TiW2 (space group I4/mmm) / DFT-r2SCAN / volume: 15.9 Å³/atom
lithium nitride (LiN3) (space group #166) / DFT-PBEsol / volume: 10.9 Å³/atom
potassium tin fluoride (K2SnF6) (space group #225) / DFT-PBEsol / volume: 16.9 Å³/atom
SnSi3 (space group P3m1) / DFT-r2SCAN / volume: 23.5 Å³/atom
potassium tantalum oxide (KTaO3) (space group #221), external pressure of 5 GPa / LAK / volume: 12.6 Å³/atom [measured: KTaO3 (Pm-3m) at ambient pressure: volume = 12.69 Å³/atom (298 K, diffraction)]
AlSb (space group F-43m), +1.5% uniaxial strain along [110] / DFT-PBE / volume: 30.5 Å³/atom [measured: unstrained AlSb (F-43m): volume = 28.86 Å³/atom (diffraction)]
In2GaP2As (space group #119) / GFN1-xTB (tight binding) / volume: 25.2 Å³/atom
rock-salt NbC (space group Fm-3m), at 2 GPa / DFT-PBEsol / volume: 10.9 Å³/atom [measured: NbC (Fm-3m) at ambient pressure: volume = 11.16 Å³/atom (diffraction)]
rutile RuO2, biaxially strained by +1% in the (001) plane / DFT-r2SCAN / volume: 10.5 Å³/atom [measured: unstrained RuO2 (P42/mnm): volume = 10.45 Å³/atom (diffraction)]
copper scandium oxide (CuScO2) (space group #166) / DFT-r2SCAN / volume: 10.8 Å³/atom [measured: CuScO2 (P63/mmc): volume = 12.77 Å³/atom (50 K, diffraction)]
magnesium indium carbide (Mg3InC) (space group #221) / DFT-PBEsol / volume: 17.7 Å³/atom
Li-Mg compound LiMg (space group #123), 1/1 superlattice / DFT-r2SCAN / volume: 20.2 Å³/atom